Calculated properties

TiVInC in P6_3mc | N12 (remark: doubtful: it includes the strain energy of another functional's geometry) | ΔEf: -0.56 eV per atom
Hf3Zr2C5 in I4/mmm, (1 1 0) slab, 4.6 Å slab | DFT-PBEsol | E_vac − EF: 3.14 eV
Ru6CoCuAl8 in P4/mmm, Au incorporated on the Co sublattice, 1 in every 4 substituted | DFT-r2SCAN | density of electronic states g(E) within roughly 0.4 eV on either side of the Fermi level: 0.518 states/eV per atom
RbCdGeAs2 in P-1 | DFT-PBEsol | V/N: 27.1 Å3/atom; vs measured: volume 27.30 Å³/atom (173 K, diffraction)
Ti3Ir2NiIn2Al in Amm2 | DFT-HSE06 | calculated band gap Eg: 0.00 eV
RbPbAs in P6_3mc, Au incorporated on the Pb sublattice, 1 in every 8 substituted | PBEsol+D3(BJ) (remark: doubtful: the moment doesn't fit the electron count, so bands are partly filled on this k-mesh) | total spin magnetic moment of the cell: 0.551 μ_B | highest spin moment of any atom: 0.081 μ_B
Sc3RhGa3Si2 in P-62m, (10-10) surface, 11.3 Å film | DFT-HSE06 | E_vac − EF: 3.52 eV
TaTiNb22 in C2/m | SOGGA11 (remark: doubtful: it includes the strain energy of another functional's geometry) | ΔE_mix vs. Cmmm TiNb11 and Cmmm TaNb11: -0.639 meV atom⁻¹
Mg5Y in R32, neutral Mg vacancy (next to 10 Mg and 2 Y), supercell of 24 atoms, under magnesium-rich conditions | DFT-r2SCAN | energy of formation: 1.01 eV
Sn2GeSi in P-6m2, neutral Sn vacancy (next to 3 Ge and 1 Sn), supercell size: 32 atoms | DFT (LDA) | density of electronic states g(E) within roughly 0.4 eV on either side of the Fermi level: 0.200 states/eV per atom
IrNi2Ge in P4/mmm, Ru incorporated on the Ir sublattice, 1 in every 8 substituted | DFT-PBEsol | density of electronic states g(E) within roughly 0.4 eV on either side of the Fermi level: 0.924 states/eV per atom
MnRuNiAl in F-43m | DFT-r2SCAN | ΔEf: -0.49 eV per atom